Al<sub>2</sub>GaInN<sub>4</sub> (R3m), (0001)-plane biaxial strain: -3.6% | PBE0 | calculated E<sub>g</sub>: 2.7 eV
AsCsSTe (R3m) | DFT (PBEsol) | average volume per atom: 29 Å^3/atom
AsBiSe<sub>3</sub> (R3m), P = 1 GPa | r2SCAN+D3(BJ) | change in cell volume: -2.613 %
NaO<sub>2</sub>Sc (R3m) | HSE06 hybrid DFT | calculated minimum direct band gap: 6.340 eV
Cl<sub>4</sub>Fr<sub>2</sub>I<sub>2</sub>Mn (I4/mmm) | HISS | calculated E<sub>g</sub>: 1.4 eV
IrV (Pm-3m) | HISS | calculated E<sub>g</sub>: 0.0 eV
Rb2MgCdAs2 (P-4m2) | DFT-LDA (remark: doubtful: it includes the strain energy of another functional's geometry) | heat of formation: -0.6 eV/atom
antiperovskite OPbSr<sub>3</sub> (Pm-3m), (110)-plane biaxial strain: +2% | PET-OMAD-S (machine-learned potential) | energy difference ΔE with respect to the unstrained lattice: 6.808 meV/atom | mean in-plane stress (negative in compression): 1.978 GPa
MoS<sub>4</sub>Sn (Cm) | r2SCAN+rVV10 | average volume per atom: 21 Å^3/atom
BaCu2GeS3Se (P1), +2% biaxial strain in the (100) plane, other dimensions held | r2SCAN meta-GGA | minimum optical phonon frequency ω<sub>min</sub> at the Γ point (imaginary modes negative): 40.08 cm⁻¹
Cu<sub>4</sub>PSi (R-3m) | r2SCAN meta-GGA | electronic density of states near the Fermi level (within about 0.2 eV): 0.368 states/eV per atom | ħω_p (directional average): 7.749 eV | ab-plane unscreened plasma frequency: 7.888 eV | ħω_p,c: 7.465 eV | product of resistivity and electron mean free path, averaged over directions: 7.721 10⁻¹⁶ Ω m² | ρλ perpendicular to the c-axis: 7.380 10⁻¹⁶ Ω m²
TiNiSn (titanium nickel stannide) (P6<sub>3</sub>/mmc) | r2SCAN meta-GGA | average volume per atom: 16 Å^3/atom; vs expt.: TiNiSn (F-43m): volume 17.44 Å³/atom (diffraction)
GeSi<sub>3</sub> (P-4m2) | r2SCAN meta-GGA | cell length a: 3.883 angstrom | cell length c: 5.488 angstrom | density ρ: 3.148 g/cm3 | ⟨d<sub>NN</sub>⟩: 2.369 angstrom | minimum first-shell distance around Ge: 2.393 angstrom | largest Ge–ligand distance in the first coordination shell: 2.393 angstrom
BaSe<sub>3</sub> (barium triselenide) (P-42<sub>1</sub>m), uniaxial strain ∥ [100]: +3.6% | DFT (PBEsol) (remark: without LO-TO splitting) | top zone-centre optical mode: 242 cm⁻¹
NiAs-type magnesium telluride (P6<sub>3</sub>/mmc) | HSE06 hybrid DFT | calculated minimum direct band gap: 2.736 eV; vs expt.: MgTe (F-43m): band gap 3.5 eV (quoted in the Experimental column of Table 1)
Co<sub>2</sub>GeRhY<sub>2</sub> (C2/m) | HSE06 hybrid DFT | average volume per atom: 16 Å^3/atom
cubic perovskite calcium ferrate(IV) (Pm-3m) | MS-B86bl | net magnetic moment μ: 0.7 μB/atom
K<sub>4</sub>O<sub>6</sub>SSe (P3m1), (0001)-plane biaxial strain: -1% | MS0 | calculated minimum direct band gap: 5.005 eV
Al<sub>3</sub>RuSn<sub>2</sub>Zr<sub>3</sub> (P-62m) | r2SCAN meta-GGA | density ρ: 6.561 g/cm3 | ⟨d<sub>NN</sub>⟩: 2.674 angstrom | cell length a: 7.006 angstrom | cell length c: 4.127 angstrom | mean Zr-site bond distance (CN = 11): 3.094 angstrom
Au<sub>8</sub>CrZr (P4/m), keeping the ZrTiAu<sub>8</sub> lattice | DFT (PBEsol) (remark: doubtful) | spin polarization near the Fermi level: 42.61 %
Al<sub>2</sub>BeP<sub>4</sub>Si (I-42m) | r2SCAN meta-GGA | conduction-band effective mass: 0.34 mₑ
CdZn<sub>3</sub> (R-3m), keeping the Zn<sub>3</sub>In lattice | r2SCAN meta-GGA | c-axis resistivity–mean free path product: 8.690 10⁻¹⁶ Ω m²
SiS (silicon(II) sulfide) (Cmc2<sub>1</sub>), (010)-plane biaxial strain: +2% | PBEsol+D3(BJ) (remark: doubtful: the cell's symmetry or starting geometry may have kept it from a lower structure) | electronic density of states near the Fermi level (within about 0.2 eV): 0.054 states/eV per atom | energy difference ΔE with respect to the unstrained lattice: 7.553 meV/atom | mean in-plane stress (negative in compression): 2.119 GPa
Cu<sub>4</sub>PtTi (F-43m) | HSE06 hybrid DFT | heat of formation: -0.3 eV/atom
Cd<sub>2</sub>Hg<sub>3</sub>S<sub>3</sub>Se<sub>2</sub> (Imm2), (001)-plane biaxial strain: +2.4% | PET-OMat-S (machine-learned potential) (remark: without LO-TO splitting) | top zone-centre optical mode: 236 cm⁻¹
Ni<sub>2</sub>Ge (dinickel germanide) (P6<sub>3</sub>/mmc), (11-20)-plane biaxial strain: +0.5% | r2SCAN meta-GGA | electronic density of states near the Fermi level (within about 0.2 eV): 0.589 states/eV per atom | energy difference ΔE with respect to the unstrained lattice: 0.477 meV/atom | mean in-plane stress (negative in compression): 1.153 GPa
PdPt<sub>2</sub>S<sub>5</sub>Te (Cm) | vdW-DF-cx | electronic density of states near the Fermi level (within about 0.4 eV): 0.251 states/eV per atom | mixing energy relative to Pt<sub>3</sub>TeS<sub>5</sub> and Pd<sub>3</sub>TeS<sub>5</sub> in the Cm structure: -0.553 meV/atom
cinnabar CdTe (P3121), +2.4% biaxial strain in the (10-10) plane, other dimensions held | r2SCAN meta-GGA | energy difference ΔE with respect to the unstrained lattice: 10.35 meV/atom | mean in-plane stress (negative in compression): 2.288 GPa
Cs3K2AgSb2 (R-3m), -4.5% biaxial strain in the (0001) plane, other dimensions held | TPSSh | calculated minimum direct band gap: 2.139 eV | energy difference ΔE with respect to the unstrained lattice: 22.97 meV/atom | mean in-plane stress (negative in compression): -2.086 GPa
GaRh<sub>2</sub>Zr (I4/mmm) | mBEEF | electronic density of states near the Fermi level (within about 0.2 eV): 0.257 states/eV per atom | mean carrier speed at the Fermi energy: 7.098 10⁵ m/s
AsN<sub>2</sub>O<sub>2</sub>Sb (P1) | optB86b-vdW | average volume per atom: 17 Å^3/atom
GaN (gallium(III) nitride), shear strain of +4.5% between the [1-100] and [11-20] directions | HISS | minimum optical phonon frequency ω<sub>min</sub> at the Γ point (imaginary modes negative): 149.5 cm⁻¹